When tetragonal Na$_{2}$LiPS$_{4}$ in I$\bar{4}$ is calculated with HSE06, the calculated smallest direct band-gap energy E$_{g}$,dir is 3.61 eV, the volumetric mass density is 2.05 g/cm^3 and the energy above the convex hull of competing phases is 14 meV/atom. We ran HSE06 on orthorhombic Hf$_{2}$TiO$_{6}$ in Pca2$_{1}$ (spin-unpolarized) and found that its calculated smallest direct band-gap energy E$_{g}$,dir is 4.51 eV and its volumetric mass density is 8.79 g/cm^3. When cubic KLi$_{2}$Sb in Fm$\bar{3}$m is calculated with HSE06, the calculated smallest direct band-gap energy E$_{g}$,dir is 2.38 eV. When monoclinic LiGd$_{2}$RuO$_{6}$ in P2$_{1}$/c is calculated with r2SCAN, the calculated smallest direct band-gap energy E$_{g}$,dir is 1.36 eV. We ran r2SCAN on CeLuNp2O6 in R3 and found that its calculated smallest direct band-gap energy E$_{g}$,dir is 0.85 eV. When eitelite Na$_{2}$Mg(CO$_{3}$)$_{2}$ is calculated with HSE06, the calculated smallest direct band-gap energy E$_{g}$,dir is 6.68 eV. When YZrO2N in P63cm is calculated with HSE06, the calculated smallest direct band-gap energy E$_{g}$,dir is 3.23 eV. We ran HSE06 on RbAuCl3 in I4/mmm and found that its calculated smallest direct band-gap energy E$_{g}$,dir is 0.76 eV and its calculated energy gap including spin-orbit interaction is 0.70 eV. When tetragonal Cs$_{4}$Au$_{3}$F in I$\bar{4}$m2 is calculated with HSE06, the calculated smallest direct band-gap energy E$_{g}$,dir is 2.33 eV. Experimentally, MgTiNi2Sb2 (alloy, F-43m) has a band gap of 0.22 eV (thermal activation of electrical conductivity). When tetragonal MgTiNi$_{2}$Sb$_{2}$ in I$\bar{4}$2d is calculated with HSE06, the calculated smallest direct band-gap energy E$_{g}$,dir is 0.54 eV. When orthorhombic Rb$_{2}$AuAs in Cmcm is calculated with HSE06, the calculated smallest direct band-gap energy E$_{g}$,dir is 1.58 eV. We ran HSE06 on triclinic Hg$_{4}$O$_{3}$Br in P$\bar{1}$ and found that its calculated smallest direct band-gap energy E$_{g}$,dir is 1.66 eV. We ran HSE06 on rubidium potassium yttrium bromide (Rb₂KYBr₆) in P2₁/c and found that its calculated smallest direct band-gap energy E$_{g}$,dir is 5.86 eV. When ZnSiP2 (I-42d) is measured, the smallest direct gap is 3.03 eV (80 K, thermoreflection). We ran HSE06 on chalcopyrite ZnSiP$_{2}$ in I$\bar{4}$2d and found that its calculated smallest direct band-gap energy E$_{g}$,dir is 1.97 eV. We ran HSE06 on Rh2MoO6 in P2 and found that its calculated smallest direct band-gap energy E$_{g}$,dir is 0.98 eV. Experimentally, AgYTe2 (trigonal, CuScS2 type, P3m1) has a density of 6.6 g/cm³ (X-ray). When rhombohedral AgYTe$_{2}$ in R$\bar{3}$m is calculated with HSE06, the calculated smallest direct band-gap energy E$_{g}$,dir is 2.54 eV, the volumetric mass density is 6.41 g/cm^3 and the energy above the convex hull of competing phases is 66 meV/atom. When monoclinic K$_{2}$SeS$_{2}$ in P2$_{1}$ is calculated with HSE06, the calculated smallest direct band-gap energy E$_{g}$,dir is 2.19 eV. We ran rev-vdW-DF2 on rhombohedral LiGeP in R3m and found that its calculated smallest direct band-gap energy E$_{g}$,dir is 1.84 eV. We ran HSE06 on rhombohedral Sr$_{2}$SeS in R$\bar{3}$m and found that its calculated smallest direct band-gap energy E$_{g}$,dir is 3.74 eV. Experiment gives LuTaO4 (phase not stated) a density of 9.75 g/cm³. When M'-LuTaO4 in P2/c is calculated with r²SCANh, the calculated smallest direct band-gap energy E$_{g}$,dir is 5.91 eV and the volumetric mass density is 9.81 g/cm^3. We ran PBE on monoclinic CsAsF$_{4}$ in P2$_{1}$ and found that its calculated smallest direct band-gap energy E$_{g}$,dir is 4.70 eV. When rhombohedral KCd$_{3}$InO$_{5}$ in R3m is calculated with HSE06, the calculated smallest direct band-gap energy E$_{g}$,dir is 0.05 eV. When BiAlBr4 in P31 is calculated with HSE06, the calculated smallest direct band-gap energy E$_{g}$,dir is 2.03 eV. When orthorhombic K$_{2}$Pd$_{3}$S$_{4}$ in Fddd is calculated with HSE06, the calculated smallest direct band-gap energy E$_{g}$,dir is 2.31 eV. In experiments on LiSrAlF6 (P-31c), the optical gap is 10.4 eV (optical absorption edge). In experiments on LiSrAlF6 (trigonal, P-31c), the density is 3.45 g/cm³ (300 K). We ran r²SCAN0 on trigonal LiSrAlF$_{6}$ in P312 and found that its calculated smallest direct band-gap energy E$_{g}$,dir is 11.14 eV, its volumetric mass density is 3.48 g/cm^3 and its energy above the convex hull of competing phases is -4 meV/atom. When trigonal TlOH in P$\bar{3}$m1 is calculated with HSE06, the calculated smallest direct band-gap energy E$_{g}$,dir is 2.73 eV. We ran r²SCAN+U+rVV10 on rhombohedral NiTiF$_{6}$ in R$\bar{3}$ and found that its calculated smallest direct band-gap energy E$_{g}$,dir is 4.08 eV. When orthorhombic LaAgO$_{2}$ in Pnnm is calculated with r²SCANh, the calculated smallest direct band-gap energy E$_{g}$,dir is 3.30 eV, the volumetric mass density is 7.04 g/cm^3 and the energy above the convex hull of competing phases is 128 meV/atom. We ran HSE06 on TlCuTe in Pnma and found that its calculated smallest direct band-gap energy E$_{g}$,dir is 1.29 eV. When orthorhombic Pr$_{2}$SnS$_{5}$ in Pbam is calculated with HSE06 (remark: 4f levels left out), the calculated smallest direct band-gap energy E$_{g}$,dir is 0.72 eV. We ran r²SCAN+D4 on monoclinic (C$_{4}$H$_{6}$O$_{2}$)(Br$_{2}$) in P2$_{1}$/c and found that its calculated smallest direct band-gap energy E$_{g}$,dir is 1.66 eV. When cubic perovskite RbSrF$_{3}$ is calculated with HSE06, the calculated smallest direct band-gap energy E$_{g}$,dir is 7.80 eV.